formula, space group, case, expt., theory, cell volume per atom [Å³ per atom]
L11 PtCu, -, -, -, LDA, 13.0
PrLiOS, "P4/nmm, #129", -, -, PBEsol, 16.0
PtNi3Si4, "Pm, #6", +1% (001) biaxial strain, -, PET-MAD-S 1.6 (machine-learned potential), 12.9
CuCrS2, "R-3m, #166", -2% axial strain in the [0001] direction, unstrained CuCrS2 (R3m): volume = 16.35 Å³/atom (diffraction), PBEsol, 17.6
Ba2ZrTiO6, P4/mmm, -, -, rigid-ion Morse (force field), 13.8
cubic BaTiO3, Pm-3m, -, volume = 12.89 Å³/atom (diffraction), r2SCAN, 12.8
InNbS4, "R-3m, #166", pressure: 5 GPa, -, PET-OMat-S (machine-learned potential), 19.8
Nb3VO8, Cmmm, -, -, PBE, 11.6
cubic BaSnO3, "Pm-3m, #221", -1.5% axial strain in the [001] direction, unstrained BaSnO3 (Pm-3m): volume = 13.87 Å³/atom (diffraction), PET-OMat-S (machine-learned potential), 14.6
InN, -, -, volume = 15.39 Å³/atom (diffraction), PBE, 16.0
CuAu-ordered In0.5Ga0.5P, "P-4m2, #115", -, -, PBEsol, 22.9
Hf2ZrSnO8, "Pmm2, #25", -, -, PBEsol, 11.1